{"compound": "monoclinic Fe2Li5O7", "space_group": "Cc, #9", "method": "r2SCAN+U", "energy of formation [eV/atom]": -1.70}
{"compound": "monoclinic ScNa2SbS4", "space_group": "P2/m, #10", "method": "DFT-r2SCAN", "energy of formation [eV/atom]": -1.38}
{"compound": "rhombohedral WNiPb2O6", "space_group": "R3, #146", "method": "r2SCAN+U", "energy of formation [eV/atom]": -1.70}
{"compound": "orthorhombic Ni3B2O6", "space_group": "Pnnm, #58", "method": "DFT-r2SCAN", "energy of formation [eV/atom]": -1.81}
{"compound": "monoclinic Ca5Si2N6", "space_group": "C2/m, #12", "method": "DFT-r2SCAN", "energy of formation [eV/atom]": -1.00}
{"compound": "tetragonal Ba2OTe", "space_group": "P4/nmm, #129", "method": "r2SCAN+rVV10", "energy of formation [eV/atom]": -2.52}
{"compound": "cubic RhNiY2", "space_group": "Fm-3m, #225", "method": "DFT-r2SCAN", "energy of formation [eV/atom]": -0.59}
{"compound": "orthorhombic LiHS", "space_group": "Ama2, #40", "method": "r2SCAN+rVV10", "energy of formation [eV/atom]": -0.87, "lab value": "LiHS (phase not stated): formation enthalpy -60.1 kcal/mol (298 K)"}
{"compound": "orthorhombic CaNaKBr4", "space_group": "Imma, #74", "method": "DFT-r2SCAN", "energy of formation [eV/atom]": -2.04}
{"compound": "cubic InNi2Li", "space_group": "Fm-3m, #225", "method": "DFT-r2SCAN", "energy of formation [eV/atom]": -0.11}
{"compound": "monoclinic Bi2Au3NaRb2", "space_group": "P2/m, #10", "method": "r2SCAN+rVV10", "energy of formation [eV/atom]": -0.37}
{"compound": "monoclinic CrB2O4", "space_group": "P2_1/c, #14", "method": "r2SCAN+U", "energy of formation [eV/atom]": -2.38}
{"compound": "trigonal EuNa2S2", "space_group": "P-3m1, #164", "method": "r2SCAN+rVV10", "energy of formation [eV/atom]": -1.71}
{"compound": "V2OF5", "space_group": "P1", "method": "r2SCAN+U", "energy of formation [eV/atom]": -3.04}
{"compound": "GdPdCd", "space_group": "P-62m", "method": "DFT-r2SCAN", "energy of formation [eV/atom]": -0.69}
{"compound": "orthorhombic FeNa2O3", "space_group": "Cmc2_1, #36", "method": "r2SCAN+U", "energy of formation [eV/atom]": -1.54}
{"compound": "AgAuCl4", "space_group": "P21/c", "method": "rev-vdW-DF2", "energy of formation [eV/atom]": -0.48}
{"compound": "rhombohedral HfGeBr6", "space_group": "R3, #146", "method": "HSE06+D3", "energy of formation [eV/atom]": -1.19}
{"compound": "chalcopyrite ZnSiAs2", "space_group": "I-42d, #122", "method": "DFT-r2SCAN", "energy of formation [eV/atom]": -0.28, "lab value": "formation enthalpy -92.9 kJ/mol"}
{"compound": "Zr2CS MAX phase", "method": "DFT-r2SCAN", "energy of formation [eV/atom]": -1.55}
{"compound": "CaPbN2", "space_group": "R-3m", "method": "DFT-r2SCAN", "energy of formation [eV/atom]": -0.13}
{"compound": "ZrGe2", "space_group": "Cmcm", "method": "DFT-PBE", "energy of formation [eV/atom]": -0.61}
{"compound": "RbHg3Te", "space_group": "P-6m2", "method": "DFT-r2SCAN", "energy of formation [eV/atom]": -0.28}
{"compound": "triclinic Tc6Li8O25", "space_group": "P1, #1", "method": "DFT-r2SCAN", "energy of formation [eV/atom]": -1.79}
{"compound": "rhombohedral TaSn2CrO6", "space_group": "R3, #146", "method": "DFT-r2SCAN", "energy of formation [eV/atom]": -2.24}
{"compound": "RbMnN2", "space_group": "Fd-3m", "method": "DFT-PBE", "energy of formation [eV/atom]": -0.30}
{"compound": "orthorhombic RuCoO4", "space_group": "Cmmm, #65", "method": "r2SCAN+U", "energy of formation [eV/atom]": -1.16}
{"compound": "KAg2PS4", "space_group": "I-42m", "method": "DFT-PBE", "energy of formation [eV/atom]": -0.49}
{"compound": "trigonal Co2Li7O7", "space_group": "P-31m, #162", "method": "DFT-r2SCAN", "energy of formation [eV/atom]": -1.79}
{"compound": "Y3CI3", "space_group": "P-31m", "method": "DFT-r2SCAN", "energy of formation [eV/atom]": -1.16}
{"compound": "pyrargyrite (Ag3SbS3)", "method": "r2SCAN+rVV10", "energy of formation [eV/atom]": -0.13, "lab value": "formation enthalpy -141 kJ/mol, or -0.209 eV per atom (at 298 K, by electromotive force measurements)"}
{"compound": "tetragonal Ga8Fe4Sc", "space_group": "I4/mmm, #139", "method": "DFT-r2SCAN", "energy of formation [eV/atom]": -0.22}